Simulation summary

[DFT-HSE06] tetragonal PbCdZn₂Se₄ in I4̄: calculated Eg (direct) = 2.531 eV
[DFT (LDA)] antifluorite dimagnesium carbide: calculated Eg (direct) = 1.936 eV
[HISS] BiSb₃Te₆, (010) surface slab, ≈8-Å-thick layer, indices in the ordered crystal's lattice basis (remark: doubtful): calculated Eg (direct) = 1.250 eV
[HSE06+D3] monoclinic ordered Hf₀.₄Zr₀.₆S₁.₄Se₀.₆ in Cm: calculated Eg (direct) = 1.506 eV
[DFT-HSE06] (001) monoclinic barium tungstate surface in P2₁/m, 21.8 Å thick film: calculated Eg (direct) = 3.904 eV
[BEEF-vdW] (001) monoclinic Cu₂ZrS₃ surface in C2/m, 6.4 Å thick film: calculated Eg (direct) = 0.635 eV
[MS0] monoclinic ordered GaTe₀.₅Se₀.₅ in C2/m, 2D sheet, 2-layer stack: calculated Eg (direct) = 1.470 eV [measured: GaTe0.5Se0.5 (alloy, monoclinic, C2/m): band gap 1.8 eV (nanostructure, photoluminescence)]
[HSE06+D3(BJ)] Ac2SiBr2 in P-3m1, sheet, 1 layer: calculated Eg (direct) = 0.952 eV